Relaxed structures from a DFT study of Ge on S's site in WS2 (P63/mmc)

They can include metastable forms and reference structures, such as a clean host or a free molecule. Learned potentials proposed many of the starting structures, and made any amorphous part.

A periodic cell (GeS35W18, charge +2), relaxed in HSE06 with forces of up to 0.19 eV/Å left:
54
Lattice="9.5115 0 0 4.7557 8.2372 0 0 0 12.4942" pbc="T T T"
S 1.59 0.912 1.573
S 4.759 0.912 1.581
S 7.924 0.911 1.576
S 3.175 3.658 1.575
S 6.34 3.655 1.575
S 9.514 3.665 1.568
S 4.755 6.403 1.576
S 7.929 6.408 1.577
S 11.099 6.408 1.58
W 3.168 1.824 3.121
W 6.336 1.826 3.124
W 9.507 1.827 3.109
W 4.751 4.568 3.121
W 7.919 4.57 3.113
W 11.097 4.57 3.117
W 6.335 7.312 3.118
W 9.506 7.315 3.126
W 12.681 7.311 3.123
S 9.51 3.663 4.644
S 1.582 0.913 4.654
S 4.756 0.913 4.668
S 7.937 0.917 4.657
S 3.174 3.66 4.666
S 6.343 3.663 4.664
S 4.76 6.402 4.667
S 7.925 6.403 4.667
S 11.098 6.402 4.667
Ge 9.484 1.871 7.181
S 3.088 1.819 7.823
S 6.409 1.829 7.81
S 11.07 4.543 7.816
S 4.752 4.569 7.835
S 7.933 4.556 7.817
S 6.305 7.332 7.821
S 9.512 7.321 7.791
S 12.719 7.331 7.81
W 4.761 0.92 9.33
W 11.106 6.409 9.346
W 1.531 0.888 9.425
W 8.034 0.925 9.395
W 3.146 3.647 9.366
W 6.369 3.65 9.365
W 9.502 3.676 9.417
W 4.754 6.425 9.376
W 7.929 6.416 9.354
S 3.174 1.813 10.911
S 6.358 1.809 10.894
S 4.76 4.564 10.895
S 7.92 4.593 10.938
S 11.101 4.593 10.929
S 6.362 7.318 10.945
S 9.52 7.336 10.884
S 12.666 7.333 10.917
S 9.521 1.848 10.975
